Task: estimate the DFT-LDA result for bct In.
Answer: density of states within about 0.2 eV of the Fermi level 0.437 states/eV per atom, mean Fermi velocity 14.90 10⁵ m/s, Drude plasma energy (mean over directions) 10.20 eV, Drude plasma energy (in the basal plane) 10.11 eV, Drude plasma energy (along c) 10.36 eV and resistivity times mean free path, ρλ (mean over directions) 7.583 10⁻¹⁶ Ω m²
When it is measured, the plasma energy is 10.9 eV (unrestricted Drude plus two-Lorentz fit).